Calculated properties

| compound | space group | system | functional | volume [Å³ per atom] | measured |
|---|---|---|---|---|---|
| In3GaSb4 | Pmm2 | - | DFT-PBEsol | 33 | - |
| NbPtS$_{2}$Se$_{2}$ | P2/m, no. 10 | - | PBE+D3(BJ) | 20 | - |
| CdHgSe2 | P-4m2 | +1% biaxial strain in the (001) plane | DFT-r2SCAN | 29 | - |
| SnMoSe4 | P-6m2 | at 6 GPa | rev-vdW-DF2 | 21 | - |
| copper nickel titanium sulfide Cu$_{2}$NiTi$_{3}$S$_{8}$ | R$\bar{3}$m, no. 166 | +1.6% (0001) biaxial strain | CHGNet 0.3.0 (machine-learned potential) | 18 | - |
| tetragonal PbTiO$_{3}$ | P4mm, no. 99 | -0.8% (001) biaxial strain | revTPSS | 12 | unstrained PbTiO3 (P4mm): volume = 12.62 Å³/atom (298 K, diffraction) |
| simple cubic As | - | - | DFT-PBEsol | 20 | As (R-3m): volume = 21.53 Å³/atom (diffraction) |
| Fe-Pt-Ni compound Fe$_{8}$PtNi$_{3}$ | P$\bar{3}$m1, no. 164 | - | EAM (force field) | 12 | - |
| Be2Zn3S3Se2 | R3m | - | AM05 | 18 | - |
| iridium germanide Ir$_{3}$Ge$_{7}$ | Im$\bar{3}$m, no. 229 | - | PET-MAD-S 1.6 (machine-learned potential) | 17 | - |
| RuPbS4 | Cmmm | at 2.5 GPa | DFT-PBE | 22 | - |
| magnesium aluminum nitride MgAl$_{2}$N$_{2}$ | R$\bar{3}$m, no. 166 | - | DFT-PBE | 11 | - |
| indium gallium aluminum arsenide InGaAlAs$_{3}$ | Cm, no. 8 | - | DFT-r2SCAN | 25 | - |
| Cd$_{2}$AsI | P$\bar{6}$m2, no. 187 | at 1 GPa | MACE-MPA-0 (machine-learned potential) | 28 | - |
| VNBr | Cmmm, no. 65 | at 6 GPa | revPBE | 15 | - |
| In2Ga2SeTe3 | Pmm2 | at 4.5 GPa | PET-OMat-S (machine-learned potential) | 25 | - |